Calculated properties

compound, symmetry, system, method, remark, result, measured
RuBa₂LiO₆, No. 225, -, HSE06, -, calculated bandgap 0.00 eV, -
NbW2Co4, I4mm, -, MS-PBEl, doubtful: it includes the strain energy of another functional's geometry, formation enthalpy 0.08 eV atom⁻¹, -
Al₄GaSc₃N₈, No. 8, "+2% (010) biaxial strain, out-of-plane dimension fixed", GW (G0W0@r2SCAN), -, calculated Eg^dir 4.316 eV, -
GaNi₂BiO₆, No. 146, "biaxial ε∥ = -2.4%, (112̄0) plane", HSE06, -, calculated bandgap 1.05 eV, -
Heusler Co₂MnGe, -, "biaxial ε∥ = +1.6%, (001) plane", HSE06, -, calculated bandgap 0.00 eV, "unstrained Co2MnGe (L21 Heusler, Fm-3m): band gap 0 eV (metallic, no gap)"
Ba₂PBr, No. 166, -, LDA, -, me* 0.48 m_e, -
PtTiGeSi, No. 31, -, r2SCAN, -, formation enthalpy -0.47 eV atom⁻¹, -
CuAgCo₄, No. 38, -, HSE06, -, DOS within ~0.2 eV of EF 0.367 states/eV per atom; spin polarisation of the electronic states near the Fermi level -34.43 %; largest local magnetic moment (spin contribution) 2.076 Bohr magnetons, -
Pb₂Cd₂SSe₂Te, No. 38, -, r2SCAN, -, ρ_calc 6.125 g/cm³; mean nearest-neighbour distance 2.766 Å; a 4.515 Å; b 9.883 Å; unit-cell parameter c 11.63 Å; average Pb-site bond length (4 nearest neighbors) 2.960 Å, -
V2CrMo, P4/mmm, -, PET-OMat-S (machine-learned potential), -, mean atomic volume 13.5 Å³/atom, -
Ni₂YbGe₂, No. 139, "ε_[001] = -1.5%, uniaxial", WC, -, calculated bandgap 0.00 eV, "unstrained Ni2YbGe2 (I4/mmm): band gap 0 eV (a metal, no gap)"
LiNi₃, No. 25, -, r2SCAN, -, orbital magnetic moment of the most magnetic element 0.044 Bohr magnetons; νH 0.312; aggregate compressional wave velocity VP 5.617 km/s; transverse sound velocity vt of the polycrystalline aggregate 2.934 km/s; θD from elastic constants 445.0 K, -
Cr₂ScB₆, No. 191, -, HSE06, -, lowest Γ-point phonon frequency excluding acoustic modes (imaginary reported as negative) 144.3 cm^-1, -
NaP₃O₈, No. 12, -, HSE06, -, mean atomic volume 11.4 Å³/atom, -
VTaSi₆C₈, No. 6, "under uniaxial strain of +3% in the [100] direction, other dimensions fixed", PBEsol, -, power reflection coefficient at 589 nm 31.81 %; index of refraction at 589 nm 3.367; k (589 nm) 0.826; index of refraction at 193 nm 2.963; k (193 nm) 2.058, -
NiCoSi₂, No. 26, "biaxial ε∥ = -0.5%, (001) plane", PBEsol, -, DOS within ~0.2 eV of EF 0.339 states/eV per atom; energy relative to the unstrained structure 0.569 meV per atom; ⟨σ∥⟩ (tension positive) -1.488 GPa, -